Simulation summary

formula, symmetry, system, functional, volume [Å³ per atom], measured
Ni3Au2Bi, "P-6m2, hexagonal", -, HISS, 16.5, -
Ca2Zn3S4Te, "R3m, rhombohedral", -, r2SCAN meta-GGA, 25.3, -
MoRuP, "P-62m, hexagonal", -, r2SCAN meta-GGA, 13.5, -
MgCdSeTe, "R3m, rhombohedral", at 4 GPa, r2SCAN meta-GGA, 28.4, -
CaCuO2, "P4/mmm, tetragonal", "biaxial ε_∥ = +2%, (100) plane", DFT (PBEsol), 11.9, -
CaLa2SiN, "P4/mmm, tetragonal", -, DFT (PBEsol), 23.3, -
ZrNiCu4, F-43m, -, DFT (PBEsol), 12.8, -
chalcopyrite zinc tin arsenide, -, uniaxial [001] strain of -2.4%, DFT (PBEsol), 24.8, unstrained ZnSnAs2 (I-42d): volume = 25.04 Å³/atom (diffraction)
MoPdZn2, "P4/mmm, tetragonal", -, PET-OMat-S (machine-learned potential), 14.7, -
MgTiRuIr, "F-43m, cubic", -, r2SCAN meta-GGA, 14.5, -
Bi2OS2, "P4/nmm, tetragonal", "biaxial ε_∥ = +3%, (001) plane", HSE06+D3, 22.3, -
BeZn3S2Te2, "Amm2, orthorhombic", -, PET-OMat-S+D3(BJ) (machine-learned potential), 22.0, -
CoTeI, Pmmn, -, vdW-DF2, 30.3, -
Ru4NiPd3P4, "P-43m, cubic", -, SevenNet-0 (machine-learned potential), 14.4, -
La2W4SiGe3C2, "I4mm, tetragonal", uniaxial [110] strain of -0.8%, HSE06 hybrid DFT, 16.6, -
Ge3Si, "P-4m2, tetragonal", uniaxial [001] strain of -1.5%, r2SCAN-L, 22.1, -
InGa2AlAs4, R3m, -, HISS+SOC, 23.8, -
rhombohedral BTO, "R3m, rhombohedral", "biaxial ε_∥ = +1.6%, (11-20) plane", r2SCAN meta-GGA, 13.4, unstrained BaTiO3 (R3m): volume = 12.84 Å³/atom (diffraction)
AuZn3, Pm-3m, -, DFT (PBEsol), 14.6, AuZn3 (Pm-3n): volume = 15.43 Å³/atom (diffraction)
TiPdPtTe3Se3, "R3, rhombohedral", -, optB88-vdW, 25.5, -
CaCuGa3, "F222, orthorhombic", -, r2SCAN meta-GGA, 18.3, -
MgCoSb, "F-43m, cubic", -, DFT-LDA, 17.3, -
ZrHfGa6, P4/mmm, -, MS2, 16.7, -
Hf3Ti3MoW2Cu3, "Imm2, orthorhombic", -, DFT (PBEsol), 15.9, -